Calculated properties

Zr5SnN6 [C2/m] by PET-OMat-S (machine-learned potential) (remark: without LO-TO splitting) -> maximum zone-center phonon frequency (no LO-TO splitting) 461 cm-1
Sr2InSbO6 [P4/mmm] by PBE+D3(BJ) (remark: without LO-TO splitting) -> maximum zone-center phonon frequency (no LO-TO splitting) 712 cm-1
SiGe [P-6m2], +1.6% biaxial strain in the (10-10) plane by Tersoff (force field) (remark: without LO-TO splitting) -> maximum zone-center phonon frequency (no LO-TO splitting) 498 cm-1 [experiment: Si0.5Ge0.5 (diamond-type random alloy, Fd-3m): highest zone-centre phonon 490 cm⁻¹ (film, 300 K, Raman scattering)]
KSbHf₂O₆ [I-42m] by MACE-MPA-0 (machine-learned potential) (remark: without LO-TO splitting) -> maximum zone-center phonon frequency (no LO-TO splitting) 749 cm-1
ZnMgSSe [P3m1], +0.8% uniaxial strain along [0001] by GGA-PBEsol (remark: without LO-TO splitting) -> maximum zone-center phonon frequency (no LO-TO splitting) 349 cm-1
BiSbSeTe₂ [R3m] by PBE+D3(BJ) (remark: without LO-TO splitting) -> maximum zone-center phonon frequency (no LO-TO splitting) 170 cm-1
Al₂Co₆Mn₃Sb [P-3m1] by PET-OMat-S (machine-learned potential) (remark: without LO-TO splitting) -> maximum zone-center phonon frequency (no LO-TO splitting) 340 cm-1
beta′-ZnAg by optB86b-vdW (remark: without LO-TO splitting) -> maximum zone-center phonon frequency (no LO-TO splitting) 152 cm-1